First-principles data

crystal  space group  case  method  volume per atom [Å³/atom]  expt.
PdFr<sub>2</sub>H<sub>6</sub>  Fm-3m  at a pressure of 1 GPa  r2SCAN+SOC  20.0  -
SnZrO<sub>4</sub>  Cmmm  (1,1) superlattice  rigid-ion Morse (force field)  12.4  -
Sn<sub>2</sub>Ag  Fm-3m  biaxial ε<sub>∥</sub> = +1.6%, (111) plane  PBEsol  24.8  -
In4GaP4As  Imm2  -  GFN1-xTB (tight binding)  25.8  -
CuCa<sub>2</sub>SrBa  P4/mmm  -  r2SCAN+SOC  42.3  -
Ga<sub>3</sub>P<sub>2</sub>As  P3m1  biaxial ε<sub>∥</sub> = -3%, (0001) plane  r2SCAN-L  20.2  -
MoW<sub>3</sub>  Cmcm  -  r²SCAN  15.8  -
BeMgSi<sub>2</sub>As<sub>4</sub>  I-4  -  LDA  20.6  -
GaIn<sub>2</sub>P<sub>2</sub>As  I-4m2  biaxial ε<sub>∥</sub> = -1.5%, (001) plane  BEEF-vdW  25.4  -
Pt<sub>2</sub>Nb  P6/mmm  at a pressure of 12 GPa  MS0  15.0  Pt2Nb (Immm) at ambient pressure: volume = 15.60 Å³/atom (diffraction)
Zn<sub>2</sub>Mg<sub>2</sub>S<sub>3</sub>Te  P3m1  at a pressure of 2 GPa  HSE06  22.8  -
NiNbB<sub>4</sub>  Cmmm  -  PBEsol  8.3  -